Q: What does WC give for SnZrPbBaO6 in F-43m (remark: doubtful)?
A: The conduction-band effective mass is 0.38 mₑ.

Q: What does WC give for Ga2CO in R3m (remark: doubtful: it includes the strain energy of another functional's geometry)?
A: The E_f is -0.48 eV/atom.

Task: estimate the r2SCAN+D3(BJ) result for a sheet of Hf4TiSe10 in C2/m (1 layer).
Answer: cleavage energy 0.35 J/m^2

Q: What does DFT-PBEsol give for the (111) surface of Au in Fm-3m (11.8 Å film)?
A: The work function Φ is 5.33 eV.
As measured, it has a work function of 5.3 eV (single crystal, (111) face).

Task: estimate the PBE+D3 result for a (110)-oriented zinc-blende AlAs surface in F-43m (6.1 Å thick).
Answer: calculated energy band gap 0.31 eV
Experimentally, bulk AlAs (F-43m) has a band gap of 2.2 eV (298 K).

Task: estimate the DFT (LDA) result for a neutral Te-site vacancy (next to 3 Cr) in CrMoTe4 in P-6m2 (cell size N_atoms = 24).
Answer: N(E) within ~0.4 eV of E_F 0.476 states/eV per atom, spin polarisation in the vicinity of the Fermi level 20.83 %, total spin magnetic moment of the cell 5.865 μ_B and maximum local spin moment 1.857 μ_B

Q: What does DFT-HSE06 give for a sheet of gray As in R-3m (1 layer)?
A: The valence band maximum below the vacuum level is 5.73 eV.

Task: estimate the DFT-PBE result for the neutral O self-interstitial in Zn2MgO3 in P3m1 (cell size N_atoms = 36).
Answer: calculated largest gap near E_F 1.285 eV and calculated E_LUMO − E_HOMO 1.285 eV
In the lab, Zn2MgO3 (alloy, P63mc) shows a band gap of 3.99 eV (film, optical transmission).

Task: estimate the DFT-PBE result for a (11-20)-oriented AlScO3 surface in R3c (5.0 Å thick).
Answer: electron affinity χ 2.34 eV

Q: What does DFT-r2SCAN give for a two-dimensional (2D) nanosheet of GeBiSbTe4 in R3m (2 layers thick) (remark: doubtful)?
A: The electron affinity χ is 4.09 eV.

Task: estimate the DFT-PBEsol result for a neutral Ga-site vacancy (site 2 of 3) in Al3Ga3P2As4 in P3m1 (cell size N_atoms = 36).
Answer: mean outward NN displacement Δr around the defect -0.310 angstrom and maximum host-atom displacement 0.316 angstrom

Q: What does DFT-r2SCAN give for In3AsP2 in P4mm?
A: The atomic volume is 22.2 Å³/atom.